Within r2SCAN, Pt (space group Fm-3m, cubic) (+1% equibiaxial strain in (110), other strain components zero) is found to have a density of states within about 0.2 eV of the Fermi level of 1.793 states/eV per atom, a mean Fermi velocity of 4.266 10⁵ m/s, a Drude plasma energy (mean over directions) of 8.657 eV, a resistivity times mean free path, ρλ (mean over directions) of 3.671 10⁻¹⁶ Ω m², an energy relative to the unstrained cell of 5.511 meV/atom and a mean in-plane stress, positive in tension of 5.455 GPa. When unstrained Pt (fcc, Fm-3m) is measured, the plasma energy is 5.15 eV (optical). Within r²SCAN+D3(BJ), cubic ZrO2 is found to have a calculated smallest direct gap of 4.318 eV. In the lab, ZrO2 (monoclinic, P21/c) shows a smallest direct gap of 5.3 eV (electron energy loss spectroscopy). Within LDA, AgCu2SbSe4 (space group I-42m) (remark: doubtful: it includes the strain energy of another functional's geometry) is found to have a formation energy of -0.1 eV/atom. BaMnFeP2 (space group I-4m2, tetragonal) was studied in HSE06, where its largest spin moment on one atom equals 4.074 μB. GeBi2S2Te2 (space group R3m) was studied in r²SCAN+rVV10, where its formation energy equals -0.3 eV/atom. CuBO2 (space group I-42d, tetragonal) was studied in LDA, where its formation energy equals -1.7 eV/atom. Within rVV10, AuNO2F6 (space group P2/m) (at 1.5 GPa) is found to have a volume of 12 Å³/atom. Within rev-vdW-DF2, CdI2-type SiS2 (+2.25% axial strain in the [11-20] direction) (remark: without LO-TO splitting) is found to have a highest zone-center phonon frequency of 549 cm-1. As measured, unstrained SiS2 (bulk chain structure of edge-sharing tetrahedra, Ibam) has a highest zone-centre phonon of 630 cm⁻¹ (Raman). KPtO6I (space group P312) was studied in MACE-MPA-0+D3(BJ) (machine-learned potential) (remark: without LO-TO splitting), where its highest zone-center phonon frequency equals 596 cm-1. Within SCAN, TiNiCuAl (space group F-43m, cubic) (P = 4 GPa) is found to have a density of states within about 0.2 eV of the Fermi level of 0.468 states/eV per atom and a mean Fermi velocity of 3.474 10⁵ m/s. CsCo2P2 (space group I4/mmm, tetragonal) (+1.6% strain along [001], no Poisson relaxation) was studied in HSE06, where its lowest optical phonon at the zone centre (negative if imaginary) equals 68.12 cm⁻¹. Within HSE06, RbLiZrF6 (space group P312, trigonal) is found to have a bulk modulus of 24 GPa. lithium niobate-type MgTiO3 (-1.5% axial strain in the [0001] direction) was studied in SCAN, where its energy relative to the unstrained cell equals 1.851 meV/atom and its uniaxial stress, positive in tension equals -3.812 GPa. Al4SiC4 (space group P6_3mc, hexagonal) was studied in r²SCAN+D3(BJ)-ATM (remark: without LO-TO splitting), where its highest zone-center phonon frequency equals 922 cm-1. TaMo6 (space group R-3m, rhombohedral) (-2% (0001) biaxial strain) was studied in EAM (force field), where its volume equals 16 Å³/atom. ZrSi2C3 (space group Pmm2, orthorhombic) was studied in HSE06, where its calculated band gap equals 0.9 eV. Within r2SCAN, LuSc2InN (space group P4/mmm, tetragonal) is found to have a volume of 19 Å³/atom. Within TM, Rb2AcYTe2S2 (space group P2/m, monoclinic) (remark: doubtful) is found to have a mean electron effective mass of 0.46 m_e. In4AlAs5 (space group I-4m2, tetragonal) was studied in HSE06, where its calculated smallest direct gap equals 0.767 eV. Co5Al3 (space group Im-3m, cubic) was studied in PBEsol+SOC, where its density of states within about 0.2 eV of the Fermi level equals 1.094 states/eV per atom, its largest spin moment on one atom equals 1.686 μB and its largest orbital moment on one atom, in size equals 0.124 μB. Within r2SCAN, Ga3Al2N3Sb2 (space group R3m) is found to have a density of 5.272 g/cm³, a mean distance to the nearest neighbour of 2.072 Å, a lattice constant a of 3.139 Å, a lattice constant c of 60.77 Å and a mean distance from the Sb site to its 4 nearest neighbours of 3.028 Å. MoCuPt (space group I4mm, tetragonal) was studied in PBEsol, where its elastic constant C13 equals 193.7 GPa, its elastic constant C33 equals 308.1 GPa, its elastic constant C44 equals 154.1 GPa, its Drude plasma energy (mean over directions) equals 5.353 eV, its Drude plasma energy (in the basal plane) equals 5.834 eV and its resistivity times mean free path, ρλ (mean over directions) equals 9.988 10⁻¹⁶ Ω m². Within BLYP, La2PtPdP2 (space group P-6m2) is found to have a volume of 23 Å³/atom. Within HSE06, MgPb4S5 (space group Immm, orthorhombic) is found to have a calculated smallest direct gap of 1.277 eV. IrPSe (space group P213) was studied in HSEsol+SOC, where its elastic constant C44 equals 111.2 GPa, its Poisson's ratio (Hill average) equals 0.232, its longitudinal speed of sound in a polycrystal equals 6.088 km/s, its transverse speed of sound in a polycrystal equals 3.598 km/s and its elastic Debye temperature equals 471.3 K. Ni2CuAl (space group P4/mmm) was studied in EAM (force field) (remark: doubtful: it relaxed to a cell whose proportions differ from the given one's by over 8%), where its volume equals 12 Å³/atom. Sr2Ru4Ge2AsP (space group Amm2, orthorhombic) (+2% (100) biaxial strain) was studied in HSEsol+SOC, where its volume equals 19 Å³/atom. MgS (space group R3m, rhombohedral) was studied in PBEsol, where its volume equals 23 Å³/atom. Measurements on MgS (Fm-3m) find a volume of 17.61 Å³/atom (diffraction). TiMoN2 (space group P-6, hexagonal) was studied in LDA (remark: doubtful: it includes the strain energy of another functional's geometry), where its formation energy equals -1.4 eV/atom. Within B3PW91, Lu2C3N6 (space group C2/m) is found to have a calculated smallest direct gap of 4.267 eV. HfFeS2 (space group P-31m) was studied in optPBE-vdW (remark: not the ground state), where its volume equals 16 Å³/atom. Within HSE06+D3(BJ), AuHSe (space group Aem2, orthorhombic) is found to have a volume of 19 Å³/atom.